Computed values

Compound	Symmetry	Case	experiment	Theory	Result
monoclinic B5C38N5	Cm	-	-	r²SCAN	shear modulus G 106 GPa; elastic modulus 255 GPa
Ba2Cu2Se3	Pnma	-	-	r²SCAN	volume 25.5 Å^3/atom
rhombohedral InTaF6	R-3	-	-	r²SCAN	volume 16.3 Å^3/atom
Heusler Co2ZrSn	Fm-3m	-	saturation moment per atom 0.453 μB (Heusler)	PBEsol	magnetization M 0.50 μ_B/atom
tetragonal Eu3Dy2Si3	P4/mbm	-	-	r²SCAN	formation energy per atom -0.64 eV atom⁻¹
orthorhombic FeCo2Al8	Immm	-	-	r²SCAN	magnetization M 0.00 μ_B/atom
LaTcO2N	Pnma	(010) surface	-	r²SCAN	surface energy per unit area 1.32 J m⁻²
Sc2Fe3Si3	Cmcm	-	-	r²SCAN	formation energy per atom -0.45 eV atom⁻¹
cubic Sc6Co8Ir8Si7	Fm-3m	-	-	r²SCAN	crystal density 10.23 g cm⁻³; energy relative to competing phases 114 meV per atom; crystal binding energy relative to isolated atoms 5.97 eV atom⁻¹; total density of states (TDOS) at EF 0.51 per eV per atom
hexagonal Co2BeB	P-6m2	-	-	r²SCAN	magnetization M 0.41 μ_B/atom
orthorhombic MnAl2	Immm	-	-	r²SCAN	volume 14.2 Å^3/atom
monoclinic KSbO2	C2/c	-	-	r2SCAN+rVV10	formation energy per atom -1.70 eV atom⁻¹
Hf2CO2	P63/mmc	-	-	r2SCAN+rVV10	magnetization M 0.00 μ_B/atom
monoclinic Ta2MoO8	Cm	-	-	r²SCAN	volume 13.8 Å^3/atom
triclinic GeSbBr8	P-1	-	-	r2SCAN+rVV10	calculated minimum direct band gap 2.48 eV
Sc3Ga2	P-3m1	-	-	r²SCAN	bulk modulus K 67 GPa
YNi2Al3	P6/mmm	(30-31) surface, no spin	-	r²SCAN	surface energy per unit area 1.70 J m⁻²
Ni2Al6O11	P1	-	-	r2SCAN+U	volume 9.3 Å^3/atom
rhombohedral Cu2OsTaO6	R-3	-	-	r2SCAN+U	crystal density 9.18 g cm⁻³; total density of states (TDOS) at EF 0.059 per eV per atom
orthorhombic CaAuSF	Cmme	-	-	r²SCAN	crystal density 6.72 g cm⁻³; energy relative to competing phases 59 meV per atom; crystal binding energy relative to isolated atoms 4.52 eV atom⁻¹
triclinic LiGa(CO3)2·10H2O	P-1	-	-	r2SCAN+rVV10	formation energy per atom -1.24 eV atom⁻¹
orthorhombic zirconium(IV) nitride	Pnma	-	Zr3N4 (I-43d): volume 10.94 Å³/atom (diffraction)	r²SCAN	volume 12.4 Å^3/atom
monoclinic Sc2B3N5	P21/c	-	-	r²SCAN	crystal density 3.26 g cm⁻³; energy relative to competing phases 72 meV per atom; crystal binding energy relative to isolated atoms 6.68 eV atom⁻¹
YCo	P63/mmc	(30-31) surface	-	r²SCAN	WF 2.74 eV